We ran PBE on PbSi2N4 (Pm, no. 6) and found that its density is 6.014 g/cm³, its mean distance to the nearest neighbour is 1.835 Å, its lattice constant a is 7.866 Å, its lattice constant b is 3.109 Å, its lattice constant c is 7.976 Å and its β of the conventional cell is 115.3 °. We ran PBEsol on zirconium(IV) selenide (Fm-3m, no. 225) and found that its density is 6.005 g/cm³, its mean distance to the nearest neighbour is 2.818 Å, its lattice constant a is 6.508 Å and its mean distance from the Se site to its 4 nearest neighbours is 2.818 Å. In the lab, ZrSe2 (hexagonal, P-3m1) shows a density of 5.48 g/cm³. We ran r2SCAN on CdCu (Pm-3m, no. 221) (+1.5% biaxial strain in the (001) plane) and found that its density is 9.283 g/cm³, its mean distance to the nearest neighbour is 2.735 Å, its shortest distance from Cu to its first shell of neighbours is 2.735 Å, its longest distance from Cu to its first shell of neighbours is 2.735 Å and its strain normal to the (001) plane is -2.611 %. We ran PBE on alpha-cristobalite germanium(IV) oxide and found that its density is 3.662 g/cm³, its mean distance to the nearest neighbour is 1.766 Å, its lattice constant a is 5.097 Å, its lattice constant c is 7.305 Å and its mean distance from the Ge site to its 4 nearest neighbours is 1.769 Å. Experiment gives it a = 4.99, c = 7.06 Å (α-cristobalite type). Experiment gives GeO2 (phase not stated) a density of 4.28 g/cm³. When NbMnCo3Cu3 (P-4m2) is calculated with PBEsol, the density is 9.112 g/cm³, the mean distance to the nearest neighbour is 2.525 Å, the lattice constant a is 3.596 Å, the lattice constant c is 7.260 Å and the mean distance from the Mn site to its 12 nearest neighbours is 2.534 Å. When ZrSeTe (P-6m2, no. 187) is calculated with rev-vdW-DF2, the density is 5.955 g/cm³, the mean distance to the nearest neighbour is 2.820 Å, the lattice constant a is 3.781 Å, the lattice constant c is 13.41 Å and the mean distance from the Zr site to its 6 nearest neighbours is 2.820 Å. When WVCN (Pmm2, no. 25) is calculated with PBEsol, the density is 11.49 g/cm³, the mean distance to the nearest neighbour is 2.112 Å, the lattice constant a is 2.743 Å, the lattice constant b is 2.826 Å, the lattice constant c is 4.864 Å and the mean distance from the V site to its 6 nearest neighbours is 2.107 Å. When Al7Pt3 (Im-3m, no. 229) is calculated with LDA, the density is 7.856 g/cm³, the mean distance to the nearest neighbour is 2.537 Å, the lattice constant a is 8.682 Å and the mean distance from the Al site to its first shell of neighbours is 2.636 Å. We ran PBE on barium fluorotitanate (R-3, no. 148) and found that its density is 2.887 g/cm³, its mean distance to the nearest neighbour is 1.983 Å, its lattice constant a is 6.168 Å and its mean distance from the Ti site to its 6 nearest neighbours is 1.892 Å. We ran PBE+D3(BJ) on WS3 (P6/mmm) and found that its density is 4.237 g/cm³, its mean distance to the nearest neighbour is 2.331 Å, its lattice constant a is 9.043 Å, its lattice constant c is 4.648 Å and its shortest distance from W to another atom is 2.324 Å. When PtCuAsI (P3m1, no. 156) is calculated with PBE, the density is 8.607 g/cm³, the mean distance to the nearest neighbour is 2.572 Å, the lattice constant a is 3.900 Å and the mean distance from the Cu site to its 7 nearest neighbours is 2.717 Å. We ran PBEsol on PtB (P63/mmc) and found that its density is 15.76 g/cm³, its mean distance to the nearest neighbour is 2.080 Å, its lattice constant a is 3.690 Å, its lattice constant c is 3.678 Å and its mean distance from the Pt site to its 6 nearest neighbours is 2.321 Å. Experimentally, it has a density of 17.25 g/cm³ (hexagonal, theoretical density) and a = 3.358, c = 4.058 Å (anti-NiAs type, 298 K). We ran PBEsol on B2 ZnEr (remark: not the ground state) and found that its density is 8.962 g/cm³, its mean distance to the nearest neighbour is 3.036 Å, its lattice constant a is 3.506 Å and its mean distance from the Er site to its 8 nearest neighbours is 3.036 Å. Measurements on it find a = 3.531 Å (CsCl type). When Cd3SnSe3Te (P4mm, no. 99) is calculated with rVV10, the density is 6.428 g/cm³, the mean distance to the nearest neighbour is 2.873 Å, the lattice constant a is 4.217 Å, the lattice constant c is 11.92 Å and the mean distance from the Cd site to its 3 nearest neighbours is 2.935 Å. When GaSe (C2/m) is calculated with r2SCAN+D3(BJ), the density is 4.914 g/cm³, the mean distance to the nearest neighbour is 2.451 Å, the lattice constant a is 10.10 Å, the lattice constant b is 3.776 Å, the lattice constant c is 5.484 Å and the β of the conventional cell is 105.9 °. Experimentally, GaSe (hexagonal, layered) has a density of 5.03 g/cm³. We ran PBE on Au2PbPBi (Amm2, no. 38) and found that its density is 9.680 g/cm³, its mean distance to the nearest neighbour is 2.543 Å, its lattice constant a is 12.30 Å, its lattice constant b is 3.756 Å, its lattice constant c is 12.49 Å and its mean distance from the Bi site to its 4 nearest neighbours is 2.697 Å. We ran PBEsol on PtLi2 (P6/mmm, no. 191) and found that its density is 8.762 g/cm³, its lattice constant c is 2.630 Å and its mean distance from the Pt site to its 14 nearest neighbours is 2.727 Å. As measured, it has a = 4.189, c = 2.663 Å (powder X-ray diffraction). We ran PBE on SnTiBa2O6 (Fm-3m, no. 225) (+0.75% biaxial strain in the (110) plane) and found that its density is 6.410 g/cm³, its mean distance to the nearest neighbour is 2.190 Å, its shortest distance from Ti to its first shell of neighbours is 1.999 Å, its longest distance from Ti to its first shell of neighbours is 2.012 Å and its strain normal to the (110) plane is -0.447 %. We ran r2SCAN on ordered Sn0.4Si0.6O2 (C2, no. 5) and found that its density is 2.048 g/cm³, its mean distance to the nearest neighbour is 1.679 Å, its lattice constant a is 11.14 Å, its lattice constant b is 12.60 Å, its lattice constant c is 7.667 Å and its β of the conventional cell is 133.5 °. We ran r2SCAN on cubic lanthanum titanium trioxide (Pm-3m, no. 221) (+2.4% biaxial strain in the (001) plane) and found that its density is 6.206 g/cm³, its mean distance to the nearest neighbour is 2.138 Å, its shortest distance from La to its first shell of neighbours is 2.793 Å, its longest distance from La to its first shell of neighbours is 2.850 Å and its strain normal to the (001) plane is -1.743 %. We ran PBEsol on body-centered cubic vanadium metal (+1% biaxial strain in the (110) plane) and found that its density is 6.493 g/cm³, its mean distance to the nearest neighbour is 2.547 Å, its shortest distance from V to its first shell of neighbours is 2.547 Å, its longest distance from V to its first shell of neighbours is 2.588 Å and its strain normal to the (110) plane is -1.389 %. In experiments on unstrained V (cubic, Im-3m), the density is 6.022 g/cm³ (298 K). We ran PBEsol on GaIn2NAs2 (P3m1, no. 156) and found that its density is 5.888 g/cm³, its mean distance to the nearest neighbour is 2.291 Å, its lattice constant a is 3.926 Å, its lattice constant c is 9.787 Å and its mean distance from the N site to its 4 nearest neighbours is 2.235 Å. We ran PBE on ordered PbHf0.5Ti0.5O3 (P4mm, no. 99) and found that its density is 8.807 g/cm³, its mean distance to the nearest neighbour is 2.058 Å, its lattice constant a is 5.685 Å, its lattice constant c is 4.298 Å and its mean distance from the Hf site to its 5 nearest neighbours is 2.068 Å. We ran r2SCAN on Pb3Se2Te (C2/m) (C2/m order) and found that its density is 8.036 g/cm³, its mean distance to the nearest neighbour is 3.104 Å, its lattice constant a is 7.713 Å, its lattice constant b is 13.37 Å, its lattice constant c is 7.714 Å and its β of the conventional cell is 109.5 °.